We ran r²SCAN on zinc tantalate (ZnTa₂O₆) (P4₂/mnm) and found that its crystal density is 8.42 g cm⁻³, its formation energy with respect to competing phases is 7 meV/atom and its cohesion energy is 6.61 eV/atom. When Mg8Hg7RhSe8S8 (R3m) is calculated with r2SCAN+rVV10, the modulus of elasticity in shear is 16 GPa and the Young's modulus (Y) is 43 GPa. When ScAlTiO5 (Pnma) is calculated with HSE06, the ΔE_f is -3.33 eV/atom. We ran r²SCAN on the (210) surface of CaPdGe3 (Pm-3n) and found that its surface energy γ is 0.69 J/m². We ran r²SCAN on Ag2 Al1 Ga2 H1 O6 (P2₁/m) and found that its ΔE_f is -1.76 eV/atom. We ran HSE06 on K2 O3 V1 (Cmce) and found that its computed direct gap E_g^dir is 2.80 eV. When LiMg3Pt2Ga2 (P3m1) is calculated with r²SCAN, the modulus of elasticity in shear is 38 GPa and the Young's modulus (Y) is 99 GPa. We ran r²SCAN on a (310)-oriented surface of Ga2 O5 Si1 (C2/c) and found that its surface energy γ is 1.39 J/m². We ran PBEsol with ACBN0's U's on lithium metavanadate (LiVO₃) (P2₁/c) and found that its mean Hubbard parameter U for the p states of the most electronegative anion (ACBN0) is 8.3 eV. In the lab, ThN (Fm-3m) shows a density of 11.9 g/cm³ and a cohesive energy of 7.39 eV per atom (heats of formation). We ran r²SCAN on NaCl-type thorium nitride and found that its crystal density is 11.83 g cm⁻³, its formation energy with respect to competing phases is -94 meV/atom, its cohesion energy is 7.09 eV/atom and its electronic DOS g(E_F) is 0.51 per eV per atom. When Al4 Ru4 Ta1 (Cmmm) is calculated with r²SCAN, the computed energy gap is 0.00 eV. As measured, La2 Na1 O6 Os1 (P21/c) has a volume of 13.38 Å³/atom (294 K, diffraction). We ran r²SCAN on La2 Na1 O6 Os1 (P2₁/c) and found that its cell volume per atom is 13.5 Å³/atom. When Ba8Sr7Eu(O2)16 (P1) is calculated with r²SCAN (remark: the magnetic order is undecided), the largest atom-resolved magnetic moment is 6.68 μ_B, the μ_0M is 0.11 T and the energy gain of the FM state over the most stable alternative spin configuration is 0.0 meV per magnetic atom. We ran the study of doping limits (r2SCAN, against HSE06's band edges) on In2 O6 Ti1 Zn1 (Ibca) and found that its E_pin(p-type) − E_VBM is 2.19 eV and its E_C − E_F at the n-type doping limit is 1.24 eV. When a (011)-oriented surface of Fe4 Ga1 Mn1 (P1̄) is calculated with r²SCAN, the surface energy γ is 2.17 J/m². We ran r2SCAN+rVV10 on As7 Cd4 Ge1 Sb1 Si3 (P1) and found that its cell volume per atom is 24.7 Å³/atom.